With hybrid DFT (HSE06), we obtain for monoclinic Cu₂SiS₃ (at 10 GPa) an a-axis lattice constant of 6.132 Å, a lattice parameter b of 10.89 Å, a c lattice constant of 6.097 Å, a ρ of 4.310 g/cm³, a mean nearest-neighbor separation of 2.127 Å and a shortest S nearest-neighbour distance of 2.054 Å. In experiments on Cu2SiS3 (low-temperature form, Cc), a = 5.29, c = 10.156 Å (298 K, on the paper's own axes). In experiments on Cu2SiS3 (monoclinic, Cc) at ambient pressure, the density is 3.9 g/cm³ (low-temperature modification, experimental density).
With DFT (PBEsol), we obtain for Pd₃LaB (Pm3̄m) an a-axis lattice constant of 4.348 Å, a ρ of 9.474 g/cm³ and a mean nearest-neighbor separation of 2.354 Å. Measurements on it find a = 4.229 Å (diffraction).
With DFT (r2SCAN), we obtain for Ga₆InAs₆Sb (R3m) an a-axis lattice constant of 4.100 Å, a c lattice constant of 70.45 Å, a ρ of 5.365 g/cm³, a mean nearest-neighbor separation of 2.476 Å, a shortest As nearest-neighbour distance of 2.445 Å and a longest As bond length in the first coordination shell of 2.642 Å.
With DFT (r2SCAN), we obtain for Al₃Cu₈CoTi₄ (P4/mmm) (at 4 GPa) an a-axis lattice constant of 2.861 Å, a c lattice constant of 25.45 Å, a ρ of 6.694 g/cm³, a mean nearest-neighbor separation of 2.529 Å, a shortest Co nearest-neighbour distance of 2.425 Å and a longest Co bond length in the first coordination shell of 2.425 Å.
Calculations on Ga₂Pd₄Mg₃ (P3̄m1) (-2.4% biaxial strain in the (0001) plane) with DFT (r2SCAN) yield an a-axis lattice constant of 4.271 Å, a c lattice constant of 8.528 Å, a ρ of 7.864 g/cm³, a mean nearest-neighbor separation of 2.616 Å, a shortest Mg nearest-neighbour distance of 2.614 Å and a longest Mg bond length in the first coordination shell of 3.260 Å.
With DFT (r2SCAN), we obtain for PbSnMo₆ (Pm3̄) an a-axis lattice constant of 5.129 Å, a ρ of 11.10 g/cm³, a mean nearest-neighbor separation of 2.609 Å, a shortest Sn nearest-neighbour distance of 2.858 Å and a longest Sn bond length in the first coordination shell of 2.858 Å.
Calculations on C₃H₂₀N₄S₁₀ (Fmm2) (at 1.5 GPa) with r2SCAN+D3(BJ) yield an a-axis lattice constant of 7.424 Å, a lattice parameter b of 19.01 Å, a c lattice constant of 12.86 Å, a ρ of 1.584 g/cm³, a mean nearest-neighbor separation of 1.282 Å and a shortest S nearest-neighbour distance of 1.372 Å.
With DFT (r2SCAN), we obtain for Li3MgRu4Zn4 (Cm) an a-axis lattice constant of 4.982 Å, a lattice parameter b of 8.639 Å, a c lattice constant of 7.521 Å, a ρ of 7.294 g/cm³, a mean nearest-neighbor separation of 2.490 Å and a ∠(a, c) of the conventional cell of 90.42 °.
With DFT (r2SCAN), we obtain for Sr2HfNiO6 (P4/mmm) (-1.5% biaxial strain in the (110) plane) an a-axis lattice constant of 4.007 Å, a c lattice constant of 7.647 Å, a ρ of 6.879 g/cm³, a mean nearest-neighbor separation of 2.075 Å, a shortest Sr nearest-neighbour distance of 2.668 Å and a longest Sr bond length in the first coordination shell of 2.875 Å.
With DFT (PBEsol), we obtain for FeCsSb (P4/nmm) an a-axis lattice constant of 4.168 Å, a c lattice constant of 12.60 Å, a ρ of 4.710 g/cm³, a mean nearest-neighbor separation of 2.919 Å, a shortest Cs nearest-neighbour distance of 3.665 Å and a longest Cs bond length in the first coordination shell of 3.665 Å.
Calculations on Sn₄Ag₂Pd (C2/m) with DFT (r2SCAN) yield an a-axis lattice constant of 13.05 Å, a lattice parameter b of 4.346 Å, a c lattice constant of 5.721 Å, a ρ of 8.424 g/cm³, a mean nearest-neighbor separation of 2.750 Å and a ∠(a, c) of the conventional cell of 104.4 °.
Calculations on Pd3Pt2Ni3 (R3m) with DFT (PBEsol) yield an a-axis lattice constant of 2.690 Å, a c lattice constant of 51.12 Å, a ρ of 13.78 g/cm³, a mean nearest-neighbor separation of 2.595 Å, a shortest Pt nearest-neighbour distance of 2.582 Å and a longest Pt bond length in the first coordination shell of 2.802 Å.
Calculations on MoNb₂HfC₄ (C2/m) (+1.5% uniaxial strain along [001]) with DFT (r2SCAN) yield an a-axis lattice constant of 10.46 Å, a lattice parameter b of 3.156 Å, a c lattice constant of 5.595 Å, a ρ of 9.286 g/cm³, a mean nearest-neighbor separation of 2.214 Å and a shortest Nb nearest-neighbour distance of 2.197 Å.
Calculations on VZrN₂ (P3m1) (+1% biaxial strain in the (0001) plane) with DFT (r2SCAN) yield an a-axis lattice constant of 3.161 Å, a c lattice constant of 14.61 Å, a ρ of 6.709 g/cm³, a mean nearest-neighbor separation of 2.169 Å, a shortest Zr nearest-neighbour distance of 2.223 Å and a longest Zr bond length in the first coordination shell of 2.272 Å.
With hybrid DFT (HSE06), we obtain for orthoenstatite-type MgGeO₃ (-1.5% biaxial strain in the (001) plane) an a-axis lattice constant of 5.273 Å, a lattice parameter b of 18.58 Å, a c lattice constant of 9.094 Å, a ρ of 4.322 g/cm³, a mean nearest-neighbor separation of 1.783 Å and a shortest O nearest-neighbour distance of 1.701 Å. Experimentally, MgGeO3 (Pbca) has a = 18.815, b = 8.957, c = 5.343 Å (298 K, X-ray powder diffraction, on the paper's own axes). Experimentally, unstrained MgGeO3 (ilmenite, R-3) has a density of 4.97 g/cm³.
With DFT (r2SCAN), we obtain for FeTaP (Pnma) an a-axis lattice constant of 6.085 Å, a lattice parameter b of 3.569 Å, a c lattice constant of 6.882 Å, a ρ of 11.90 g/cm³ and a mean nearest-neighbor separation of 2.345 Å.